Calculated properties

| Crystal | Space group | System | measured | Theory | Remark | E_form [eV/atom] |
|---|---|---|---|---|---|---|
| Ga3NAs2 | No. 156 | - | - | DFT-LDA | doubtful: it includes the strain energy of another functional's geometry | -0.18 |
| KHgSb | P63mc | - | - | GGA-PBEsol | - | -0.29 |
| ScTaSe2Te2 | - | nanosheet | - | PET-MAD-S 1.6 (machine-learned potential) | - | -1.00 |
| Y2ScAlN4 | P2/m | - | - | GGA-PBEsol | - | -1.63 |
| PdIn | Pm-3m | - | formation enthalpy -0.6364 eV/atom (powder, 320 K, liquid-tin solution calorimetry) | DFT-LDA | - | -0.54 |
| ScYN2 | No. 166 | - | - | PET-MAD-S 1.6 (machine-learned potential) | - | -2.05 |
| TaSi4C3Ge2 | No. 156 | - | - | optB86b-vdW | doubtful: it includes the strain energy of another functional's geometry | 0.09 |
| B4Ge | No. 166 | - | - | MACE-MPA-0 (machine-learned potential) | - | 0.29 |